When ordered In₀.₅Ga₀.₅Se₀.₅Te₀.₅ (space group P6̄m2, #187) is calculated with PBE+D3(BJ), the lattice constant a is 4.051 Å, the lattice constant c is 16.54 Å, the density is 5.527 g/cm³ and the mean distance to the nearest neighbour is 2.650 Å.
In experiments on CuInSe2 (chalcopyrite, I-42d), the density is 5.77 g/cm³. When CuInSe2 (space group P3m1) is calculated with PBE, the lattice constant a is 4.147 Å, the lattice constant c is 6.845 Å, the density is 5.479 g/cm³ and the mean distance to the nearest neighbour is 2.504 Å.
When TaMoS₂Se₂ (space group P3m1, #156) ((0001) plane strained biaxially by -4.5%) is calculated with PBE+D3(BJ), the lattice constant a is 3.142 Å, the lattice constant c is 12.52 Å, the density is 7.742 g/cm³, the mean distance to the nearest neighbour is 2.448 Å, the shortest distance from Se to its first shell of neighbours is 2.514 Å and the longest distance from Se to its first shell of neighbours is 2.561 Å.
We ran r²SCAN on TiNbAlC (space group P6̄m2, #187) ((0001) plane strained biaxially by -0.8%) and found that its lattice constant a is 3.044 Å, its lattice constant c is 13.94 Å, its density is 5.335 g/cm³, its mean distance to the nearest neighbour is 2.311 Å, its shortest distance from Nb to its first shell of neighbours is 2.188 Å and its longest distance from Nb to its first shell of neighbours is 2.188 Å.
When Mn2FeCo (space group Pmmm) is calculated with LDA, the lattice constant a is 2.696 Å, the lattice constant b is 3.901 Å, the lattice constant c is 3.953 Å, the density is 8.975 g/cm³, the mean distance to the nearest neighbour is 2.371 Å and the shortest distance from Fe to its first shell of neighbours is 2.371 Å.
Measurements on unstrained HfSe2 (P-3m1) find a density of 7.46 g/cm³. Measurements on unstrained HfSe2 (octahedral coordination, P-3m1) find a = 3.748, c = 6.159 Å. We ran PBE+D3(BJ) on CdI2-type HfSe₂ ((0001) plane strained biaxially by +3%) and found that its lattice constant a is 3.827 Å, its lattice constant c is 5.989 Å, its density is 7.354 g/cm³, its mean distance to the nearest neighbour is 2.692 Å, its shortest distance from Se to its first shell of neighbours is 2.692 Å and its longest distance from Se to its first shell of neighbours is 2.692 Å.
When Ru2Si3 (P-4c2) is measured, a = 5.52 Å (tetragonal) and the density is 6.96 g/cm³ (tetragonal, 300 K). When tetragonal Ru₂Si₃ (space group P4̄c2, #116) is calculated with PBEsol, the lattice constant a is 5.551 Å, the lattice constant c is 8.845 Å, the density is 6.981 g/cm³, the mean distance to the nearest neighbour is 2.320 Å, the shortest distance from Ru to its first shell of neighbours is 2.297 Å and the longest distance from Ru to its first shell of neighbours is 2.998 Å.
When MgPbGe2N4 (space group Cm) is calculated with PBE, the lattice constant a is 9.292 Å, the lattice constant b is 5.674 Å, the lattice constant c is 5.262 Å, the density is 6.247 g/cm³, the mean distance to the nearest neighbour is 1.945 Å and the β of the conventional cell is 124.0 °.
We ran PBEsol on ordered Sc₀.₄In₀.₄Ga₀.₂N (space group R3m, #160) ((0001) plane strained biaxially by -1%) and found that its lattice constant a is 3.157 Å, its lattice constant c is 38.92 Å, its density is 6.811 g/cm³, its mean distance to the nearest neighbour is 2.220 Å, its shortest distance from N to its first shell of neighbours is 2.161 Å and its longest distance from N to its first shell of neighbours is 2.307 Å.
When FePtPdNi (space group Pmmm, #47) is calculated with PBEsol, the lattice constant a is 3.634 Å, the lattice constant b is 3.793 Å, the lattice constant c is 3.807 Å, the density is 13.16 g/cm³ and the mean distance to the nearest neighbour is 2.626 Å.
When Ga₃PAsSb (space group Imm2, #44) is calculated with PBEsol, the lattice constant a is 4.057 Å, the lattice constant b is 4.058 Å, the lattice constant c is 17.20 Å, the density is 5.124 g/cm³, the mean distance to the nearest neighbour is 2.455 Å and the shortest distance from Ga to its first shell of neighbours is 2.406 Å.
When TaMoSe₄ (space group P6̄m2, #187) ((0001) plane strained biaxially by +1.2%) is calculated with rev-vdW-DF2, the lattice constant a is 3.418 Å, the lattice constant c is 12.87 Å, the density is 7.558 g/cm³, the mean distance to the nearest neighbour is 2.582 Å, the shortest distance from Se to its first shell of neighbours is 2.564 Å and the longest distance from Se to its first shell of neighbours is 2.600 Å.
We ran PBE+D3(BJ) on GeSc₂Se₂Te₂ (space group R3̄m, #166) (P = 1 GPa) and found that its lattice constant a is 3.747 Å, its lattice constant c is 45.35 Å, its density is 5.202 g/cm³, its mean distance to the nearest neighbour is 2.663 Å, its shortest distance from Te to its first shell of neighbours is 2.783 Å and its longest distance from Te to its first shell of neighbours is 2.783 Å.
In experiments on NiCO3 (R-3c), a = 4.598, c = 14.723 Å (calcite type, 299 K, X-ray diffraction). We ran PBE+U on NiCO₃ (space group R3̄c, #167) and found that its lattice constant a is 4.654 Å and its lattice constant c is 14.90 Å.
Measurements on AlAs (F-43m) find a = 5.662 Å (sphalerite, 298 K) and a density of 3.76 g/cm³ (zincblende, calculated from lattice parameter). We ran r²SCAN on B3 AlAs and found that its lattice constant a is 5.677 Å, its density is 3.700 g/cm³ and its mean distance to the nearest neighbour is 2.458 Å.
When ordered W₀.₂₅Mo₀.₇₅S₁.₇₅Se₀.₂₅ (space group P3m1, #156) ((0001) plane strained biaxially by +1%) is calculated with PBE+D3(BJ), the lattice constant a is 3.197 Å, the lattice constant c is 24.28 Å, the density is 5.987 g/cm³, the mean distance to the nearest neighbour is 2.419 Å, the shortest distance from Mo to its first shell of neighbours is 2.401 Å and the longest distance from Mo to its first shell of neighbours is 2.519 Å.
When FeNiB₂ (space group Pmc2₁, #26) (+0.8% uniaxial deformation along [010]) is calculated with PBEsol, the lattice constant a is 3.032 Å, the lattice constant b is 3.933 Å, the lattice constant c is 5.164 Å, the density is 7.342 g/cm³, the mean distance to the nearest neighbour is 1.956 Å and the shortest distance from B to its first shell of neighbours is 1.835 Å.
We ran PBEsol on InGaAlSb3 (space group Imm2) (+1% biaxial strain in the (100) plane) and found that its lattice constant a is 4.402 Å, its lattice constant b is 4.481 Å, its lattice constant c is 18.97 Å, its density is 5.119 g/cm³, its mean distance to the nearest neighbour is 2.703 Å and its shortest distance from Al to its first shell of neighbours is 2.689 Å.
When Pd₆Ge₂Si (space group P6̄, #174) ((0001) plane strained biaxially by -1.2%) is calculated with r²SCAN, the lattice constant a is 6.526 Å, the lattice constant c is 3.608 Å, the density is 10.13 g/cm³, the mean distance to the nearest neighbour is 2.476 Å, the shortest distance from Si to its first shell of neighbours is 2.441 Å and the longest distance from Si to its first shell of neighbours is 2.569 Å.
When AuAg3In (space group R3m) (+0.75% biaxial strain in the (0001) plane) is calculated with r²SCAN, the lattice constant a is 3.045 Å, the lattice constant c is 35.03 Å, the density is 11.25 g/cm³, the mean distance to the nearest neighbour is 2.894 Å, the shortest distance from Ag to its first shell of neighbours is 2.865 Å and the longest distance from Ag to its first shell of neighbours is 3.045 Å.
When BaZn2Sn2 (P4/nmm) is measured, a = 4.69, c = 11.33 Å (CaBe2Ge2 type, X-ray diffraction) and the density is 6.63 g/cm³ (CaBe2Ge2 type, measured density). When BaZn₂Sn₂ (space group P4/nmm, #129) is calculated with PBEsol, the lattice constant a is 4.734 Å, the lattice constant c is 11.09 Å, the density is 6.757 g/cm³, the mean distance to the nearest neighbour is 2.883 Å, the shortest distance from Zn to its first shell of neighbours is 2.652 Å and the longest distance from Zn to its first shell of neighbours is 2.797 Å.
When Ru₂SnSeS₂ (space group Pc, #7) (+2% uniaxial deformation along [010]) is calculated with PBEsol, the lattice constant a is 6.092 Å, the lattice constant b is 6.142 Å, the lattice constant c is 6.078 Å, the density is 7.302 g/cm³, the mean distance to the nearest neighbour is 2.363 Å and the shortest distance from S to its first shell of neighbours is 2.260 Å.
When ordered Li₄Si₀.₅Ge₀.₅O₄ (space group Amm2, #38) (-1.6% uniaxial deformation along [010]) is calculated with PBEsol, the lattice constant a is 5.989 Å, the lattice constant b is 7.545 Å, the lattice constant c is 7.334 Å, the density is 2.848 g/cm³, the mean distance to the nearest neighbour is 1.804 Å and the shortest distance from Si to its first shell of neighbours is 1.646 Å.
We ran PBE on Bi₃V₃N₈ (space group Pm, #6) (-0.8% uniaxial deformation along [100]) and found that its lattice constant a is 7.786 Å, its lattice constant b is 3.392 Å, its lattice constant c is 9.402 Å, its density is 6.336 g/cm³, its mean distance to the nearest neighbour is 1.941 Å and its shortest distance from Bi to its first shell of neighbours is 2.215 Å.
Experimentally, RbFeCl3 (P63/mmc) has a = 7.06, c = 6.02 Å (CsNiCl3 type). We ran r²SCAN on RbFeCl3 (space group P63/mmc) and found that its lattice constant a is 7.114 Å, its lattice constant c is 5.883 Å, its density is 3.190 g/cm³, its mean distance to the nearest neighbour is 2.692 Å, its shortest distance from Cl to its first shell of neighbours is 2.475 Å and its longest distance from Cl to its first shell of neighbours is 2.475 Å.
When DyTlVO₄ (space group P4/nmm, #129) is calculated with PBE+U, the lattice constant a is 4.133 Å and the lattice constant c is 12.27 Å.
We ran PBEsol on Al₃BN₄ (space group Pm, #6) and found that its lattice constant a is 4.789 Å, its lattice constant b is 2.988 Å, its lattice constant c is 10.38 Å, its density is 3.306 g/cm³, its mean distance to the nearest neighbour is 1.741 Å and its β of the conventional cell is 90.40 °.
Experiment gives Ni2P2O7 (P21/c) a = 4.475, c = 5.212 Å (diffraction, on the paper's own axes). Experiment gives unstrained Ni2P2O7 (β, C2/m) a density of 4.1698 g/cm³ (single crystal, 853 K, X-ray density, high-temperature Weissenberg X-ray). When σ-Ni₂P₂O₇ ((001) plane strained biaxially by +2%) is calculated with PBEsol (remark: not the ground state), the lattice constant a is 4.539 Å, the lattice constant b is 10.02 Å, the lattice constant c is 5.077 Å, the density is 4.226 g/cm³, the mean distance to the nearest neighbour is 1.624 Å and the shortest distance from O to its first shell of neighbours is 1.535 Å.
When CoAu₂Cu (space group C2/m, #12) ((100) plane strained biaxially by -1%) is calculated with PBEsol, the lattice constant a is 8.726 Å, the lattice constant b is 2.714 Å, the lattice constant c is 4.849 Å, the density is 15.15 g/cm³, the mean distance to the nearest neighbour is 2.660 Å and the shortest distance from Cu to its first shell of neighbours is 2.658 Å.
In experiments on MgCo6Ge6 (P6/mmm), a = 5.071, c = 7.745 Å (diffraction). When MgCo₆Ge₆ (space group P6/mmm, #191) is calculated with PBE, the lattice constant a is 5.066 Å and the lattice constant c is 7.716 Å.
When YGaN₂ (space group P3m1, #156) is calculated with PBEsol, the lattice constant a is 3.520 Å, the lattice constant c is 5.450 Å, the density is 5.300 g/cm³, the mean distance to the nearest neighbour is 2.020 Å, the shortest distance from Y to its first shell of neighbours is 2.156 Å and the longest distance from Y to its first shell of neighbours is 2.310 Å.
We ran PBEsol on ordered Hf₀.₂₅Zr₀.₅Ti₀.₂₅O₂ (space group Amm2, #38) and found that its lattice constant a is 3.530 Å, its lattice constant b is 7.049 Å, its lattice constant c is 10.32 Å, its density is 6.945 g/cm³ and its mean distance to the nearest neighbour is 2.004 Å.